Simulation summary

TiWMo2S8 in P3m1 | PBE+D3(BJ) | density: 5.373 g/cm³ | mean distance to the nearest neighbour: 2.404 Å | lattice constant a: 3.182 Å | lattice constant c: 23.96 Å | mean distance from the Ti site to its 6 nearest neighbours: 2.394 Å
InGaN2 in Cm, ε_[001] = -0.5%, uniaxial | PBEsol | energy relative to the unstrained cell: 0.204 meV/atom | uniaxial stress, positive in tension: -0.897 GPa
IrMoO5 in Amm2 | PBE (remark: doubtful: it includes the strain energy of another functional's geometry) | formation energy: -1.30 eV per atom
Cd4HgTe5 in Cm | Stillinger-Weber (force field) | lowest optical phonon at the zone centre (negative if imaginary): 47.26 cm⁻¹
SiC (silicon carbide) in P3m1 | HSE06 | calculated band gap: 2.69 eV [lab value: SiC (3C): band gap = 2.3 eV (indirect; same value listed for 0 K and room temperature)]
PbSiAs2 in R3m | PBE+D3(BJ) | lattice constant a: 3.870 Å | lattice constant c: 26.04 Å | density: 5.678 g/cm³ | mean distance to the nearest neighbour: 2.460 Å
LaPbAlNbO6 in F-43m, -3% biaxial strain in the (001) plane | PBE | density of states within about 0.2 eV of the Fermi level: 0.493 states/eV per atom | energy relative to the unstrained cell: 20.21 meV/atom | mean in-plane stress, positive in tension: -9.488 GPa
WVS3Te in P3m1 | PBE+D3(BJ) | density: 6.913 g/cm³ | mean distance to the nearest neighbour: 2.436 Å | lattice constant a: 3.243 Å | lattice constant c: 12.09 Å | mean distance from the V site to its 6 nearest neighbours: 2.370 Å
AlH3 (aluminum hydride) in R-3c, ε_[0001] = -2%, uniaxial | r²SCAN | volume: 8.2 Å³ per atom [lab value: unstrained AlH3 (Pnnm): volume = 9.52 Å³/atom (293 K, diffraction)]
SrSi2 (strontium disilicide) in P-3m1 | PBE | volume: 23.7 Å³ per atom [lab value: SrSi2 (P4332): volume = 23.04 Å³/atom (diffraction)]
BiInSe3, atomically thin sheet, both in-plane lattice constants changed by +3% | PBEsol+D3 (remark: doubtful) | electron affinity: 4.97 eV
Al3NP2 in P3m1, -3% (0001) biaxial strain | PBE | strain normal to the (0001) plane: 1.492 %
K3TaNb2O9 in Cm, +2% biaxial strain in (100), no Poisson relaxation | HSE06@PBE | calculated smallest direct gap: 4.552 eV
half-Heusler LuNiBi, -1.5% biaxial strain in (001), no Poisson relaxation | PBEsol | energy relative to the unstrained cell: 8.023 meV/atom | mean in-plane stress, positive in tension: -3.897 GPa
Hg2SSe in P3m1, ε_[0001] = -1%, uniaxial | PET-OMat-S (machine-learned potential) | energy relative to the unstrained cell: 0.531 meV/atom | uniaxial stress, positive in tension: -0.582 GPa
NiPd3 in Pm-3m, fixed Al3Ni cell | LDA | density of states within about 0.2 eV of the Fermi level: 1.903 states/eV per atom | spin polarisation near the Fermi level: -51.38 % | largest spin moment on one atom: 0.773 μB
HfTiO4 (hafnium titanate) in C2/m, -0.8% (001) biaxial strain | rev-vdW-DF2 | hole mass (harmonic mean over directions): 1.848 m_e
MgTiO3 (magnesium titanate) in I4/mcm | MACE-MPA-0 (machine-learned potential) | volume: 10.7 Å³ per atom [lab value: MgTiO3 (R-3): volume = 10.25 Å³/atom (diffraction)]
In2SeS in P-3m1, -3% (0001) biaxial strain | PBE+D3(BJ) | calculated band gap: 1.07 eV
rutile GeO2 in P42/mnm, +1.5% biaxial strain in the (001) plane | rigid-ion Morse (force field) | volume: 9.6 Å³ per atom [lab value: unstrained GeO2 (P42/mnm): volume = 9.22 Å³/atom (diffraction)]
MnOF in Pnma | LDA+U | largest spin moment on one atom: 3.820 μB
Mg3ZnO4 in Pm-3m | RPBE | volume: 10.2 Å³ per atom
ScSi2TaO8 in I-4m2, +1.5% biaxial strain in (110), no Poisson relaxation | r²SCANh | calculated band gap: 4.88 eV
Bi2Sb2SeTe5 in R3m, -0.75% (0001) biaxial strain | PBE+D3(BJ) | strain normal to the (0001) plane: 0.808 %